Hf1 O6 Pb2 Sn1 in Pmm2, No. 25 by DFT-PBEsol -> volume 13.9 Å^3/atom
Ga1 Mg6 N1 Zn2 in P4/mmm, No. 123 by DFT-r2SCAN -> volume 20.1 Å^3/atom
Ge2 La1 Pd2 in I4/mmm, No. 139, 4 GPa by DFT-PBE -> volume 19.1 Å^3/atom
Ge3 Si2 in R3m, No. 160, biaxially strained by -1.5% in the (100) plane by DFT-PBEsol -> volume 21.2 Å^3/atom
GaAl6N7 in R3m, at 5 GPa by PBE+D3 -> volume 10.4 Å^3/atom
Cd1 S5 Se1 Zn5 in P3m1, No. 156, biaxially strained by +2% in the (11-20) plane by DFT-PBE -> volume 22.1 Å^3/atom
Ga4 Na9 in Cmcm, No. 63, biaxially strained by +1% in the (001) plane by DFT-r2SCAN -> volume 26.3 Å^3/atom
rock-salt cesium chloride by DFT-PBE -> volume 44.2 Å^3/atom; vs experimental value: volume = 43.24 Å³/atom (diffraction)
Cd1 Li2 Sn1 in Fm-3m, No. 225 by PET-OMat-S (machine-learned potential) -> volume 19.0 Å^3/atom
Mo1 Re1 S4 in P-6m2, No. 187 by DFT (LDA) -> volume 16.6 Å^3/atom
Hf1 O9 Pb3 Sn2 in P4/mmm, No. 123 by DFT-PBE -> volume 14.1 Å^3/atom
Ti2ZrTa2Si5 in R3m by r2SCAN+D3(BJ)-ATM -> volume 17.1 Å^3/atom
As2 Ga1 In1 in Cm, No. 8, Cm site ordering, fraction of unlike pairs = 56% by PET-OMat-S+D3(BJ) (machine-learned potential) -> volume 25.7 Å^3/atom
Al3 As5 Ga3 Sb1 in Cm, No. 8, biaxially strained by -1% in the (001) plane by DFT-r2SCAN -> volume 23.5 Å^3/atom
Bi1 Sb7 Te12 in R3m, No. 160 by PBE+D3(BJ) -> volume 31.7 Å^3/atom
Ge1 Ir2 Si2 in I4/mmm, No. 139, biaxially strained by +1.5% in the (001) plane by DFT-PBEsol -> volume 16.1 Å^3/atom
Mo2 Ni1 Pt4 Si5 in Pm, No. 6, uniaxially strained by -1% along [001] by DFT-r2SCAN -> volume 14.6 Å^3/atom
CuS in Pmmn by r2SCAN+D3(BJ) -> volume 15.6 Å^3/atom; vs experimental value: CuS (P63/mmc): volume = 16.97 Å³/atom (diffraction)
Hf1 O4 Sn1 in P21212, No. 18 by CHGNet 0.3.0 (machine-learned potential) -> volume 12.4 Å^3/atom
Cu6TaNbTe8 in P-42m, -1.6% biaxial strain in the (110) plane by DFT-PBEsol -> volume 24.6 Å^3/atom
Mn2NiCuSb2 in R3m by DFT-PBEsol -> volume 17.2 Å^3/atom
HfTi3 in P4/mmm by DFT-r2SCAN -> volume 18.6 Å^3/atom
As1 Ba1 Ca1 Lu1 O6 in F-43m, No. 216 by MACE-MPA-0 (machine-learned potential) -> volume 13.1 Å^3/atom
BaSr2MgSn2O8 in P-3m1 by DFT-PBE -> volume 15.9 Å^3/atom
Bi1 Cu1 F6 Na2 in P4/mmm, No. 123 by PET-MAD-S 1.6 (machine-learned potential) -> volume 17.1 Å^3/atom
Al2NP in R3m by DFT-PBE -> volume 15.4 Å^3/atom
VNbC2 in R-3m by DFT-PBE -> volume 10.3 Å^3/atom
O6 Sb2 W1 in Aea2, No. 41 by DFT-PBEsol -> volume 13.5 Å^3/atom; vs experimental value: O6 Sb2 W1 (P-1): volume = 14.04 Å³/atom (295 K, diffraction)
full-Heusler MnFe2Si, uniaxially strained by +1.2% along [111] by MACE-MPA-0 (machine-learned potential) -> volume 10.9 Å^3/atom; vs experimental value: unstrained MnFe2Si (Fm-3m): volume = 10.92 Å³/atom (diffraction)
Na1 O10 Sr2 Ta3 in P4/mmm, No. 123 by DFT-PBE -> volume 14.9 Å^3/atom
Ga2 N1 P1 in P-6m2, No. 187 by DFT (LDA) (remark: doubtful: it relaxed to a cell whose proportions differ from the given one's by over 8%) -> volume 16.6 Å^3/atom
Ge1 Se1 Th1 in I4/mmm, No. 139 by DFT-r2SCAN -> volume 24.2 Å^3/atom